- ordered K<sub>0.5</sub>Na<sub>0.5</sub>LiSe [P4mm, tetragonal], +2% (001) biaxial strain: PET-OMat-S (machine-learned potential) V/N 23 Å3/atom
- HfZrVO6 [P3m1]: PBEsol V/N 10 Å3/atom
- CuSb<sub>2</sub>GaTe<sub>5</sub> [P3m1, trigonal], +3.6% (0001) biaxial strain: PBE+D3(BJ) V/N 28 Å3/atom
- ordered W<sub>0.5</sub>Mo<sub>0.5</sub>SSe [P-6m2, hexagonal]: GFN1-xTB (tight binding) V/N 18 Å3/atom
- VN [P63/mmc]: PBEsol V/N 8 Å3/atom [experiment: VN (Fm-3m): volume 8.79 Å³/atom (diffraction)]
- CoCuAl<sub>2</sub> [P4/mmm, tetragonal], pressurized to 2 GPa: SevenNet-l3i5 (machine-learned potential) (remark: doubtful: it relaxed to a cell whose proportions differ from the given one's by over 8%) V/N 13 Å3/atom
- Hf<sub>2</sub>V<sub>3</sub>N<sub>5</sub> [R-3m, rhombohedral], +0.8% (0001) biaxial strain: PBEsol V/N 10 Å3/atom
- alpha-Sn, +1.5% uniaxial deformation along [111]: PBEsol V/N 35 Å3/atom [experiment: unstrained Sn (Fd-3m): volume 34.19 Å³/atom (diffraction)]